Computed values

At the DFT-PBEsol level, Na$_{2}$CN$_{2}$ (No. 12) shows a volume of 12.8 Å³/atom.
According to DFT-r2SCAN, MgCd3Hg2Te6 (P3m1) has a volume of 35.1 Å³/atom.
At the MACE-MPA-0 (machine-learned potential) level, Rh3Cu6In2Sn (C2/m) shows a volume of 14.6 Å³/atom.
At the DFT-PBEsol level, Ta$_{3}$Ir$_{6}$CuAu$_{2}$ (No. 71) shows a volume of 15.0 Å³/atom.
According to LAK, MoPt$_{3}$ (No. 221) has a volume of 16.1 Å³/atom.
According to DFT-r2SCAN, CuCrO$_{2}$ (No. 63) (4.5 GPa) has a volume of 10.5 Å³/atom. Experiment gives CuCrO2 (R-3m) at ambient pressure a volume of 10.91 Å³/atom (diffraction).
At the DFT-PBEsol level, SnHgS2 (R-3m) shows a volume of 24.7 Å³/atom.
At the TM level, Ga$_{3}$AlN$_{2}$As$_{2}$ (No. 42) shows a volume of 16.2 Å³/atom.
At the DFT (LDA) level, Cs$_{2}$CoS$_{2}$F (No. 164) shows a volume of 20.6 Å³/atom.
According to r2SCAN+SOC, Pd$_{2}$Cd$_{5}$Au (No. 65) has a volume of 18.1 Å³/atom.
According to PET-OMat-S+D3(BJ) (machine-learned potential), chalcopyrite ZnGeP2 (I-42d) (-0.5% biaxial strain in the (001) plane) has a volume of 19.6 Å³/atom. Experiment gives unstrained ZnGeP2 (I-42d) a volume of 20.05 Å³/atom (diffraction).
According to PET-OMat-S (machine-learned potential), HfNbC$_{2}$ (No. 166) (biaxially strained by +3% in the (11-20) plane) has a volume of 12.4 Å³/atom.
According to SevenNet-0 (machine-learned potential), Ag$_{3}$AsSe$_{4}$ (No. 215) has a volume of 27.1 Å³/atom.
According to AM05, Ag2Sn3 (P-3m1) has a volume of 23.7 Å³/atom.
According to HISS, SrCaSb4 (P-1) (+1% biaxial strain in the (001) plane) has a volume of 31.4 Å³/atom.
At the DFT (LDA) level, AlGaN$_{2}$ (No. 8) shows a volume of 10.9 Å³/atom.
According to PBEsol+D3(BJ), MgGeAsP (No. 24) has a volume of 22.7 Å³/atom.
At the DFT-PBEsol level, Ga$_{3}$Al$_{5}$As$_{8}$ (No. 160) shows a volume of 22.8 Å³/atom.
At the PET-OMat-S (machine-learned potential) level, CrGeN$_{2}$ (No. 194) shows a volume of 10.3 Å³/atom.
According to DFT-r2SCAN, SrHfP$_{2}$O$_{8}$ (No. 12) has a volume of 13.9 Å³/atom.
At the DFT-PBEsol level, WMoRu$_{6}$ (No. 187) shows a volume of 13.8 Å³/atom.
According to PET-OMat-S (machine-learned potential), cubic InCu₄Dy (F4̄3m, cubic) has a volume of 15.7 Å³/atom.
At the DFT-PBEsol level, LaInSb$_{2}$Te$_{6}$ (No. 44) shows a volume of 32.2 Å³/atom.
According to PET-MAD-S 1.6 (machine-learned potential), N$_{2}$H$_{8}$AtCl (No. 216) (3 GPa) has a volume of 10.8 Å³/atom.
According to DFT-PBEsol, Y2SiGeO7 (P21/m) has a volume of 13.1 Å³/atom.
According to DFT-r2SCAN, MgCu$_{2}$SnTe$_{4}$ (No. 121) has a volume of 30.0 Å³/atom.
According to PET-OMAD-S (machine-learned potential), Heusler LiIrGa$_{2}$ has a volume of 13.6 Å³/atom. When it is measured, the volume is 13.53 Å³/atom (diffraction).
At the DFT-r2SCAN level, V$_{3}$Mo$_{3}$Al$_{2}$C$_{4}$ (No. 164) shows a volume of 11.7 Å³/atom.
At the DFT-r2SCAN level, AgH$_{3}$NBr (No. 11) shows a volume of 14.1 Å³/atom. When it is measured, the volume is 13.75 Å³/atom (100 K, diffraction).
According to DFT (LDA), HfS2 (R-3m) has a volume of 21.4 Å³/atom.
According to DFT-PBEsol, SrLaAu$_{2}$P$_{2}$ (No. 164) has a volume of 22.1 Å³/atom.
According to r2SCAN+rVV10, η-Ti3N2 (R-3m) has a volume of 11.1 Å³/atom.